First-principles data

According to DFT-PBEsol, cubic NiGaAl in F-43m has a ΔHf of -0.40 eV per atom.

At the DFT-r2SCAN level, an isolated Hf solute atom in orthorhombic Zr7In3N2 in Cmmm shows an E_sol(Hf_In) of 0.12 eV, an enthalpy of solution of Hf substituting for In at the solubility limit of 0.18 eV and a ΔV per Hf-for-In substitution of 4.1 Å³.

According to r²SCAN+rVV10, the (100) surface plane of arsenopyrite-type FeAsTe (NSP calculation) has an ionization potential (IP) of 5.01 eV.

At the r²SCAN+rVV10 level, the (001) surface plane of tetragonal Hg3ZnTe4 in I-42m (same orientation, cut at a different position) shows a surface energy of 0.58 J/m2.

At the DFT-r2SCAN level, hexagonal Ca5Sb3 in P63/mcm shows a V/N of 31.0 Å³ per atom. When it is measured, the volume is 31.02 Å³/atom (diffraction).

According to r²SCAN+rVV10, orthorhombic Cd2ZnTe2Se in Cmc21 has a Debye average elastic wave velocity (vm) of 1.91 km s⁻¹, a max. P-wave velocity VP over all directions of 3.85 km s⁻¹, a minimum acoustic velocity v_min over all propagation directions of 1.56 km s⁻¹, a polycrystalline specific acoustic impedance ρv_L of 20.3 MRayl and an amorphous limit of the lattice thermal conductivity at room temperature from the Cahill model of 0.39 W/mK.

At the DFT-r2SCAN level, Fe3Al2Ge in P63/mmc shows a minimum anti-site pair energy of 0.96 eV.

At the r²SCAN+rVV10 level, monoclinic BiSe2 in C2/m shows a modulus of rigidity of 16 GPa and a Young's modulus E of 40 GPa.

According to DFT-r2SCAN, the (10-10) surface of Sr3BiN in P63/mmc has a surface energy of 0.54 J/m2.

According to DFT-HSE06, rhombohedral Cr16Ta15VO88 in R3m has a calculated E_gap with SO coupling of 2.94 eV.

At the DFT-r2SCAN level, the (11-26) surface plane of hexagonal TlMgF3 in P63/mmc shows a surface energy of 0.60 J/m2.

At the DFT-HSE06 level, 3R-LaCuO2 shows a calculated energy band gap of 3.88 eV.

At the DFT-r2SCAN level, A15 V3Sb in Pm-3n shows a net spin moment of 0.00 μ_B/atom.

At the r²SCAN+D4 level, HfGeTe4 in Cmc21 shows a modulus of rigidity of 19 GPa and a Young's modulus E of 46 GPa.

According to DFT-r2SCAN, monoclinic Nb2OF8 in C2/m has a D_calc of 3.90 g/cm3, an energy relative to competing phases of 79 meV/atom and a crystal binding energy relative to isolated atoms of 5.29 eV per atom.

According to DFT-r2SCAN, the (100) surface plane of orthorhombic Pr3CuSi2 in Pnma has a WF of 3.08 eV.

At the DFT-r2SCAN level, hexagonal TiVSiC in P-6m2 (remark: the magnetic order is undecided) shows a maximum magnetic moment on an individual atom of 0.32 μ_B, a magnetization of 0.00 T, a Fermi-level spin polarization magnitude of 0.00 % and a FM stabilisation energy against the most favourable competing order of -3 meV per magnetic atom.

According to r²SCAN+rVV10, triclinic Hg4I7Br in P-1 has a modulus of rigidity of 5 GPa and a Young's modulus E of 14 GPa.

According to r²SCAN+rVV10, neutral v_Te in tetragonal Cd4ZnTe5 in I-4 (Te-rich conditions) has an E_f of 2.68 eV.

At the DFT-r2SCAN level, orthorhombic Rb5DyO4 in Pmmn (remark: 4f moments left out) shows a net spin moment of 0.00 μ_B/atom.

According to r²SCAN+rVV10, monoclinic Ag2TeS3 in Cc has a D_calc of 5.39 g/cm3, an energy relative to competing phases of -5 meV/atom and a crystal binding energy relative to isolated atoms of 3.10 eV per atom.

At the r²SCAN+rVV10 level, neutral v_Sn in tetragonal Ac2SnTe in I41/amd (Sn-rich conditions) shows an E_f of 2.55 eV.

According to DFT-r2SCAN, orthorhombic Ca5Sb2Te2 in Cmce has a bulk elastic modulus of 38 GPa.

At the r²SCAN+rVV10 level, the (010) surface plane of orthorhombic Ca3Bi2O in Pbam shows a surface energy of 0.64 J/m2.